- trigonal ordered In0.5Al0.5P0.5Sb0.5 (space group P3m1): r2SCAN calculated direct gap E_g,dir 0.430 eV
- Ta2Se5 (space group Pmm2): PBEsol volume 25 Å³ per atom
- monoclinic Mo7Ag (space group C2/m): PET-OMat-S (machine-learned potential) lowest zone-centre optic mode frequency (negative when imaginary) 77.96 cm-1
- orthorhombic Re2AlB2 (space group Cmmm): PBEsol ρ 13.26 g/cm³, ⟨d_NN⟩ 2.116 Å, cell length a 3.032 Å, cell parameter along the b axis 11.55 Å, lattice constant c 3.010 Å, mean distance between the rhenium site and the 6 closest atoms 2.297 Å
- rhombohedral AuTlO2 (space group R-3m): PW91 electronic density of states near the Fermi level (within about 0.2 eV) 0.328 states/eV per atom, average band velocity magnitude at E_F 3.188 10⁵ m/s
- monoclinic YSc2AlN4 (space group P2/m): LDA (remark: without LO-TO splitting) highest phonon wavenumber at q = 0 (without LO–TO splitting) 702 cm-1
- zircon lutetium vanadate, +3% uniaxial strain parallel to [001]: PBE (remark: without LO-TO splitting) highest phonon wavenumber at q = 0 (without LO–TO splitting) 875 cm-1 [observed: unstrained LuVO4 (I41/amd): highest zone-centre phonon = 901 cm⁻¹ (Raman)]
- cubic ordered GaP0.5Sb0.5 (space group F-43m): PBEsol energy per atom referenced to the R3m atomic arrangement 0.299 meV atom⁻¹
- tetragonal BaSrIrO4 (space group I4mm), [100]–[001] shear strain: +1.5%: PBEsol electronic density of states near the Fermi level (within about 0.2 eV) 0.529 states/eV per atom, elastic strain energy 0.523 meV atom⁻¹, tangential stress 0.780 GPa
- ScAlTe2H2 (space group Pmm2), at 12 GPa: PBEsol volume 14 Å³ per atom
- orthorhombic Si2GeO6 (space group C222), under biaxial strain of +1% in the (001) plane: rigid-ion Morse (force field) volume 15 Å³ per atom
- IrPt2NiSi2 (space group R-3m), at 8 GPa: r²SCAN+rVV10 calculated band gap 0.0 eV